DFT results

Compound	Symmetry	Case	Theory	Remark	Result	lab value
L12-ordered Fe3Pt	-	-	rSCAN	doubtful: it includes the strain energy of another functional's geometry	enthalpy of formation -0.1 eV per atom	-
SnBiSbTe4	-	sheet	rev-vdW-DF2	-	E_vac − E_VBM 5.2 eV	-
GePbTe2Tl2	-	two-dimensional crystal	PBE+D3(BJ)	-	D(E) averaged from about 0.2 eV below to about 0.2 eV above EF 0.054 states/eV per atom	-
niobium metal (Nb)	Im-3m	-	DFT (PBEsol)	-	D(E) averaged from about 0.4 eV below to about 0.4 eV above EF 1.347 states/eV per atom; direction-averaged ωp 9.434 eV; ρ × λ (directional average) 3.835 10⁻¹⁶ Ω m²	plasma energy = 7.91 eV (from infrared Drude fit, optical), product of resistivity and mean free path = 3.7 10⁻¹⁶ Ω m² (the empirical constant of Goodman and Kuhn)